Computed values

crystal & symmetry & theory & remark & result & experiment \\
\hline
bismuth copper oxyselenide & P4/nmm, No. 129 & DFT-r2SCAN & - & single-crystal elastic constant C33 106 GPa; single-crystal elastic constant C44 25.7 GPa; single-crystal elastic constant C66 44.0 GPa & - \\
hexagonal iron germanide & - & MS2 & - & spin moment per Fe atom 1.31 μ_B & ordered moment 1.6 μB (single crystal, for Fe, 4.2 K, single-crystal neutron diffraction) \\
sphene (calcium titanium silicate) & C2/c, No. 15 & DFT-PBEsol & - & atomic volume 11 Å^3/atom & volume 11.43 Å³/atom (diffraction) \\
corundum-type Mg4Ta2O9 & P-3c1 & BLYP & of the electrons alone, at long wavelengths & refractive index n 1.94; optical birefringence 0.0193 & - \\
magnesia & Fm-3m, No. 225 & DFT (LDA) & - & K0 173 GPa & bulk modulus 162.2 GPa (298 K, isothermal) \\
zirconium triselenide & P21/m, No. 11 & r2SCAN-L & - & formation energy per atom -1.2 eV/atom & - \\
chrysoberyl (beryllium aluminum oxide) & - & SCAN & - & K0 240 GPa & bulk modulus 242 GPa (chrysoberyl, single crystal, isothermal, pressure derivative assumed 4, static compression) \\
alpha-KHF2 & I4/mcm & optB88-vdW & - & formation energy per atom -2.4 eV/atom & formation enthalpy -920.1 kJ/mol (tetragonal, 298 K) \\